formula	symmetry	case	expt.	theory	remark	result
HfSnPt2Se8 (hafnium tin platinum selenide)	P2/m, no. 10	-	-	hybrid DFT (HSE06)	doubtful: it includes the strain energy of another functional's geometry	E_f -0.68 eV per atom
Ta6O (tantalum oxide)	C2/m, no. 12	under biaxial strain of +1.2% in the (001) plane	-	SevenNet-0 (machine-learned potential)	-	volume per atom 16.8 Å^3/atom
ordered HgS0.25Se0.5Te0.25	P4/mmm, no. 123	-	-	PET-OMat-S (machine-learned potential)	-	volume per atom 25.3 Å^3/atom
intermetallic Ag2CuAl3	Cmmm, no. 65	at the lattice parameters of Ru2CuAl3	-	DFT-PBEsol	without LO-TO splitting	highest phonon wavenumber at q = 0 (without LO–TO splitting) 367 1/cm
CuCdGaTe3	Cm	-	-	GAM	without LO-TO splitting	highest phonon wavenumber at q = 0 (without LO–TO splitting) 190 1/cm
CdAl2S4 (cadmium aluminum sulfide)	R-3m, no. 166	at the lattice parameters of MgAl2S4	unstrained CdAl2S4 (I-4): band gap = 3.82 eV (single crystal, 295 K, transmittance and reflectance)	DD-r2SCANH	-	calculated minimum direct energy gap 3.332 eV
AlSc3O6 (aluminum scandium oxide)	R3, no. 146	-	-	DFT-PBEsol	-	E_f -3.44 eV per atom
scheelite ScVO4	-	under biaxial strain of -1.5% in the (001) plane	unstrained ScVO4 (I41/amd): optical gap = 3.49 eV (77 K, lowest band of the luminescence excitation spectrum)	r2SCANh	-	calculated minimum direct energy gap 3.770 eV; strain energy Es 5.561 meV per atom; mean in-plane stress (negative in compression) -5.869 GPa
BeLi2Br4 (beryllium lithium bromide)	I-42m, no. 121	-	-	SCAN+rVV10	-	volume per atom 25.2 Å^3/atom
CaMo2O5 (calcium molybdenum oxide)	P2_1/m, no. 11	-	-	DFT (r2SCAN)	-	shortest Ca nearest-neighbour distance 2.388 Å; longest Ca bond length in the first coordination shell 2.414 Å
intermetallic VCuNi	P-6m2, no. 187	at the lattice parameters of VPtNi	-	DFT-PBEsol	without LO-TO splitting	highest phonon wavenumber at q = 0 (without LO–TO splitting) 254 1/cm
WPt	Pmma	on the lattice of TaPt	-	DFT (LDA)	-	electronic DOS in a window of about ±0.2 eV centered on the Fermi energy 0.698 states/eV per atom; average band velocity magnitude at EF 3.892 10⁵ m/s
ScInW2O8	P-3m1	at 6 GPa	-	MACE-MPA-0 (machine-learned potential)	-	volume per atom 16.8 Å^3/atom
Zn2SnGeAs4	I-4	-	-	DFT (r2SCAN)	-	me* 0.03 m_0
PtF2Br2	Cmmm	-	-	rVV10	-	lowest Γ-point phonon frequency excluding acoustic modes (imaginary reported as negative) 91.83 1/cm
Al6As5Sb	P3m1	-3% biaxial strain in the (0001) plane	-	PBE0-1/3	-	calculated minimum direct energy gap 2.705 eV